First-principles data

Fe2Pt3 in No. 166, no spin
functional: DFT (PBEsol)
density of states N(E) averaged over approximately E_F ± 0.4 eV: 1.469 states/eV per atom

GaGe in No. 216, on the lattice of SnGe
functional: DFT-LDA
computed band-gap energy: 0.00 eV

BaHg in No. 221
functional: PBE+D3
density of states N(E) averaged over approximately E_F ± 0.2 eV: 0.697 states/eV per atom
⟨v_F⟩: 6.656 10⁵ m/s

In3AlP2N2 in No. 44
functional: PET-MAD-S 1.6 (machine-learned potential)
formation energy: -0.26 eV/atom

scandium orthoaluminate (ScAlO3) in No. 160, +1% uniaxial strain along [11-20]
functional: PET-MAD-S 1.6 (machine-learned potential)
V/N: 10.4 A^3/atom
experimental value: unstrained ScAlO3 (Pnma): volume = 9.30 Å³/atom (293 K, diffraction)

GeBiInSe4, sheet
functional: DFT (PBEsol)
VBM depth below vacuum: 5.60 eV

Pb3Sn2TiO9 in No. 6, +1.6% biaxial strain in the (001) plane
functional: MACE-MPA-0 (machine-learned potential)
E_strain: 3.692 meV per atom
mean biaxial stress (tension positive): 2.577 GPa

dibismuth tritelluride (Bi2Te3), 2D sheet
functional: PET-MAD-S 1.6 (machine-learned potential)
average in-plane Young's modulus Y_2D: 41.76 N/m